Computed values

B3PW91 run on N3 W1 Y1 (space group P2_1/m) finished: theoretical smallest valence-to-conduction band gap at the same k-point = 2.712 eV
PBEsol run on B8 BaO, [1-100] axis strained uniaxially by +2.4% finished: theoretical smallest valence-to-conduction band gap at the same k-point = 2.409 eV [measured: unstrained BaO (NaCl type, Fm-3m): smallest direct gap 3.98 eV (single crystal, 2 K, direct gap at X point)]
r2SCAN run on SrAl2O4 (space group Pnma) finished: theoretical smallest valence-to-conduction band gap at the same k-point = 5.178 eV [measured: SrAl2O4 (P21): optical gap 6.5 eV (onset of fundamental absorption in VUV spectra)]
PBEsol run on Cs2Mg2PBi (space group P4mm) finished: theoretical smallest valence-to-conduction band gap at the same k-point = 0.854 eV